Computed values

LaAu2Si2 [I4/mmm] / MS2 / density of states within about 0.2 eV of the Fermi level 0.262 states/eV per atom
TaRuCo2 [P4/mmm] / PET-OMat-S (machine-learned potential) / bulk modulus 236 GPa
Li8HfO6 [R-3] / revTPSS / calculated band gap 5.56 eV
Mn2GaSi [Pmn21], spins alternating (100) planes / GGA-PBE / density 6.722 g/cm³ / mean distance to the nearest neighbour 2.436 Å
InVO2 [Fd-3m] / PBE+U / volume 13.5 Å³/atom
ordered Ge0.1Si0.9 [Cm] / PET-OMat-S (machine-learned potential) / formation energy 0.01 eV/atom
Fe [Fm-3m] / MEAM (force field) / longitudinal speed of sound in a polycrystal 5.399 km/s / transverse speed of sound in a polycrystal 2.334 km/s / elastic Debye temperature 345.0 K [experiment: Fe (Im-3m): longitudinal speed of sound 5.9 km/s (isotropic material), Debye temperature 453 K (calorimetric, fitted to heat capacity curve); Fe (bcc, Im-3m): transverse speed of sound 3226 m/s (polycrystal)]
Pb2FeNbO6 [P4/mmm], -2% uniaxial strain along [001] / GGA-PBE (remark: not the ground state) / density of states within about 0.2 eV of the Fermi level 0.300 states/eV per atom / spin polarisation near the Fermi level -41.71 % / largest spin moment on one atom 3.365 μB / energy relative to the unstrained cell 2.061 meV/atom / uniaxial stress, positive in tension -2.325 GPa [experiment: unstrained PbFe0.5Nb0.5O3 (alloy, rhombohedral perovskite, R3): ordered moment 0.8 μB (polycrystal, for Fe, 77 K, neutron diffraction)]
zirconium silicon sulfide [P4/nmm], +1% biaxial strain in the (001) plane / MACE-MPA-0 (machine-learned potential) (remark: without LO-TO splitting) / highest zone-center phonon 319 cm-1 [experiment: unstrained ZrSiS (tetragonal PbFCl-type, P4/nmm): highest zone-centre phonon 347 cm⁻¹ (single crystal, 300 K, Raman spectroscopy)]
cubic CaCoO3, at 8 GPa / MACE-MPA-0 (machine-learned potential) / volume 10.3 Å³/atom
La2RuAlO6 [I4/m] / MS2 (remark: doubtful: it includes the strain energy of another functional's geometry) / formation energy -2.92 eV/atom
ordered Hf0.5Zr0.25Ti0.25O2 [P-42m], +1.2% biaxial strain in the (001) plane / GGA-PBEsol (remark: doubtful) / hole mass (harmonic mean over directions) 2.378 m_e
GaAl2As3 [I-4m2], on the lattice of GaAl2P3 / GGA-PBEsol / mean distance to the nearest neighbour 2.364 Å / mean distance from the As site to its 4 nearest neighbours 2.365 Å
InS, sheet / GGA-PBE / electron affinity 4.66 eV
NbTiSi2 [Cmmm] / DFT-LDA / density of states within about 0.2 eV of the Fermi level 0.528 states/eV per atom
Mo3ReS8 [Pmm2], +1.5% uniaxial strain along [010], other dimensions held / optB88-vdW / calculated band gap 0.00 eV
ordered Mg0.5Zn0.5Se [P3m1], +1.6% biaxial strain in the (0001) plane, other dimensions held / PBE0@PBE / calculated band gap 3.23 eV
ordered InTe0.25Se0.5S0.25 [P3m1] / PBEsol+D3(BJ) / volume 27.9 Å³/atom
Mn3SnP4O16 [Pm] / r2SCAN meta-GGA / magnetic moment 0.54 μB/atom
Ti4CrN5 [R-3m], at 12 GPa / r2SCAN meta-GGA / calculated band gap 0.00 eV
ScAl3O6 [Cm], +3.6% biaxial strain in the (100) plane, other dimensions held / WC / calculated band gap 3.78 eV
ordered SnS0.25Se0.5Te0.25 [Cm] / HSE06@PBE (remark: doubtful: the gap is so narrow that the bands may be crossed or inverted) / calculated band gap 0.14 eV
ordered GaP0.6As0.4 [R3m] / r2SCAN meta-GGA (remark: doubtful) / electron effective mass 0.20 m_e
Ru2Co2Cu3Al7 [P4mm] / r2SCAN meta-GGA / calculated band gap 0.00 eV
BaFe2P2O8 [P-1], +2.4% uniaxial strain along [010], other dimensions held / GGA-PBE / largest spin moment on one atom 3.583 μB / energy relative to the unstrained cell 3.176 meV/atom / uniaxial stress, positive in tension 3.671 GPa [experiment: unstrained BaFe2P2O8 (R-3): ordered moment 5 μB (for Fe, powder neutron diffraction)]
GaAl2As2P [Cm], +1.2% uniaxial strain along [100] / PET-OMAD-S (machine-learned potential) / volume 22.1 Å³/atom
Cu5CoSn2 [Pmm2], at 5 GPa / PET-MAD-S 1.6 (machine-learned potential) / volume 13.1 Å³/atom
Fe2AgF6 [P42nm] / r2SCAN meta-GGA / largest spin moment on one atom 4.150 μB
Pb3GeSn2 [Imm2], +3% shear strain between [100] and [010] / GGA-PBE / mean distance to the nearest neighbour 2.870 Å / shortest distance from Ge to its first shell of neighbours 2.768 Å / longest distance from Ge to its first shell of neighbours 2.837 Å
Co3Nb4O13 [R3m] / PBE+U / largest spin moment on one atom 2.670 μB
CdSiCS [P3m1], -1% uniaxial strain along [0001] / GGA-PBE / volume 15.9 Å³/atom
InCuO [C2/c] / r2SCAN meta-GGA (remark: doubtful: the average over energy may be far from the value at the Fermi level itself, and can even change the other way) / density of states within about 0.4 eV of the Fermi level 0.182 states/eV per atom